Computed values

crystal & space group & system & functional & remark & result & experiment \\
\hline
In2Al3P4Sb & R3m & -1% biaxial strain in the (11-20) plane & hybrid DFT (HSE06) & - & cell length a 4.061 Å; lattice parameter c 49.71 Å; calculated density 3.870 g/cm3; average distance from each atom to its closest neighbor 2.438 Å; min. Al–1NN distance 2.346 Å; longest Al–neighbour distance in the first coordination sphere 2.635 Å & - \\
Cs₂PoBr₆ & Fm-3m & - & DFT (r2SCAN) & - & cell length a 11.16 Å; calculated density 4.563 g/cm3; average distance from each atom to its closest neighbor 3.035 Å; nearest-neighbor distance averaged over Br atoms 2.776 Å & a = 10.99 Å, density = 4.75 g/cm³ (face-centered cubic) \\
gray tin (Sn) & - & +1% biaxial strain in the (111) plane & DFT (r2SCAN) & - & cell length a 6.600 Å; calculated density 5.487 g/cm3; average distance from each atom to its closest neighbor 2.848 Å; min. Sn–1NN distance 2.848 Å; longest Sn–neighbour distance in the first coordination sphere 2.861 Å; (111) out-of-plane strain -0.574 % & unstrained Sn (cubic (FCC lattice), Fd-3m): a = 6.491 Å; unstrained Sn (α, Fd-3m): density = 5.76 g/cm³ (293 K) \\
K2SrSnS4 & I-42m & - & DFT (r2SCAN) & - & cell length a 7.700 Å; lattice parameter c 7.315 Å; calculated density 3.161 g/cm3; average distance from each atom to its closest neighbor 2.676 Å; min. K–1NN distance 3.179 Å; longest K–neighbour distance in the first coordination sphere 3.850 Å & - \\
Rb₄TlF₅ & I4 & - & DFT (r2SCAN) & - & cell length a 8.848 Å; lattice parameter c 5.681 Å; calculated density 4.789 g/cm3; average distance from each atom to its closest neighbor 2.718 Å & - \\
rock-salt ZrN & Fm-3m & -3% uniaxial strain along [111] & DFT (r2SCAN) & - & cell length a 4.568 Å; calculated density 7.339 g/cm3; average distance from each atom to its closest neighbor 2.284 Å; min. Zr–1NN distance 2.284 Å; longest Zr–neighbour distance in the first coordination sphere 2.284 Å; mean lateral strain ε_lat 0.897 % & unstrained ZrN (NaCl type, Fm-3m): density = 7.349 g/cm³ (X-ray density); unstrained ZrN (face-centred cubic, Fm-3m): a = 4.57 Å (powder, X-ray diffraction) \\
ZnAlAsS & R3m & -3.6% biaxial strain in the (0001) plane & DFT (r2SCAN) & - & cell length a 3.789 Å; lattice parameter c 19.45 Å; calculated density 4.108 g/cm3; average distance from each atom to its closest neighbor 2.330 Å; min. S–1NN distance 2.299 Å; longest S–neighbour distance in the first coordination sphere 2.360 Å & - \\
TaS₂ & R-3m & -1.6% biaxial strain in the (0001) plane & r2SCAN+D3(BJ) & - & cell length a 3.308 Å; lattice parameter c 18.24 Å; calculated density 7.062 g/cm3; average distance from each atom to its closest neighbor 2.454 Å; min. S–1NN distance 2.454 Å; longest S–neighbour distance in the first coordination sphere 2.454 Å & unstrained TaS2 (phase not stated): density = 6.86 g/cm³ \\
CdHg2Zn2Se5 & Imm2 & - & DFT (r2SCAN) & - & cell length a 4.189 Å; lattice parameter b 4.193 Å; lattice parameter c 30.20 Å; calculated density 6.507 g/cm3; average distance from each atom to its closest neighbor 2.565 Å & - \\
Cs₂TaSBr₅ & I4mm & - & DFT (r2SCAN) & - & cell length a 7.544 Å; lattice parameter c 11.14 Å; calculated density 4.600 g/cm3; average distance from each atom to its closest neighbor 2.780 Å & - \\
Ba₃SrGa₄Si₄ & P-6m2 & -2.25% uniaxial strain along [0001] & DFT-PBEsol & doubtful & cell length a 8.439 Å; min. Ga–1NN distance 2.424 Å; longest Ga–neighbour distance in the first coordination sphere 2.450 Å & - \\
CuAsTe & Pnma & - & DFT (r2SCAN) & - & cell length a 12.34 Å; lattice parameter b 4.187 Å; lattice parameter c 5.740 Å; calculated density 5.957 g/cm3; average distance from each atom to its closest neighbor 2.411 Å & - \\
Rb₄Au₄Se₂TeS & Imm2 & at 2 GPa & DFT (r2SCAN) & - & cell length a 6.624 Å; lattice parameter b 13.24 Å; lattice parameter c 8.286 Å; calculated density 6.615 g/cm3; average distance from each atom to its closest neighbor 2.731 Å; min. Te–1NN distance 2.580 Å & - \\
MgZnO₂ & P-4m2 & - & DFT (r2SCAN) & - & cell length a 3.230 Å; lattice parameter c 9.076 Å; calculated density 4.269 g/cm3; average distance from each atom to its closest neighbor 1.969 Å; min. Zn–1NN distance 1.977 Å; longest Zn–neighbour distance in the first coordination sphere 1.982 Å & - \\
YRuCu & Imma & +2% biaxial strain in the (001) plane & DFT (r2SCAN) & - & cell length a 5.184 Å; lattice parameter b 5.254 Å; lattice parameter c 7.588 Å; calculated density 8.148 g/cm3; average distance from each atom to its closest neighbor 2.761 Å; min. Ru–1NN distance 2.627 Å & - \\
PdS2Cl2 & C2/m & - & r2SCAN+D3(BJ) & - & cell length a 13.34 Å; lattice parameter b 3.610 Å; lattice parameter c 4.344 Å; calculated density 3.877 g/cm3; average distance from each atom to its closest neighbor 2.203 Å; average bond length from Pd to its 6 closest atoms 2.384 Å & - \\
Sn₂PbSi & I-42d & -1% uniaxial strain along [110] & DFT (r2SCAN) & - & cell length a 6.362 Å; lattice parameter c 12.69 Å; calculated density 6.114 g/cm3; average distance from each atom to its closest neighbor 2.687 Å; min. Sn–1NN distance 2.618 Å; longest Sn–neighbour distance in the first coordination sphere 2.902 Å & - \\
4H-Ge & P63/mmc & +3.6% biaxial strain in the (11-20) plane & DFT (r2SCAN) & - & cell length a 4.101 Å; lattice parameter c 13.61 Å; calculated density 4.985 g/cm3; average distance from each atom to its closest neighbor 2.484 Å; min. Ge–1NN distance 2.484 Å; longest Ge–neighbour distance in the first coordination sphere 2.548 Å & unstrained Ge (4-layer polytype, P63/mmc): a = 3.99, c = 13.107 Å (powder X-ray diffraction refinement); unstrained Ge (Fd-3m): density = 5.323 g/cm³ (at STP) \\
orthorhombic SrCuO₂ & - & -3% biaxial strain in the (010) plane & DFT (r2SCAN) & - & cell length a 3.489 Å; lattice parameter b 16.45 Å; lattice parameter c 3.814 Å; calculated density 5.556 g/cm3; average distance from each atom to its closest neighbor 2.066 Å; min. O–1NN distance 1.906 Å & SrCuO2 (orthorhombic, zigzag Cu-O chains, Cmcm): a = 3.574, b = 16.332, c = 3.911 Å (powder X-ray diffraction, on the paper's own axes); unstrained SrCuO2 (Cmcm): density = 5.32 g/cm³ (single crystal, X-ray density) \\
Cd6Zn2SSe7 & P3m1 & - & hybrid DFT (HSE06) & - & cell length a 4.238 Å; lattice parameter c 27.85 Å; calculated density 5.329 g/cm3; average distance from each atom to its closest neighbor 2.567 Å; min. Cd–1NN distance 2.543 Å; longest Cd–neighbour distance in the first coordination sphere 2.665 Å & - \\
ScAuZnIn & F-43m & - & DFT (r2SCAN) & - & cell length a 6.666 Å; calculated density 9.465 g/cm3; average distance from each atom to its closest neighbor 2.887 Å & - \\
ZnHfN₂ & I-42d & +1.6% biaxial strain in the (001) plane & DFT (r2SCAN) & - & cell length a 4.777 Å; lattice parameter c 9.534 Å; calculated density 8.302 g/cm3; average distance from each atom to its closest neighbor 2.060 Å; min. Hf–1NN distance 2.054 Å; longest Hf–neighbour distance in the first coordination sphere 2.054 Å & - \\
Mo4C3Si & Pmm2 & - & DFT (r2SCAN) & - & cell length a 2.976 Å; lattice parameter b 5.947 Å; lattice parameter c 5.212 Å; calculated density 8.063 g/cm3; average distance from each atom to its closest neighbor 2.233 Å & - \\
zinc-blende BP & - & -2.4% biaxial strain in the (111) plane & DFT (r2SCAN) & - & cell length a 4.466 Å; calculated density 3.116 g/cm3; average distance from each atom to its closest neighbor 1.926 Å; min. B–1NN distance 1.926 Å; longest B–neighbour distance in the first coordination sphere 1.958 Å; (111) out-of-plane strain 0.437 % & unstrained BP (cubic, F-43m): density = 2.9 g/cm³ (298 K); unstrained BP (zinc blende, F-43m): a = 4.538 Å (single crystal, 100 K, single-crystal XRD) \\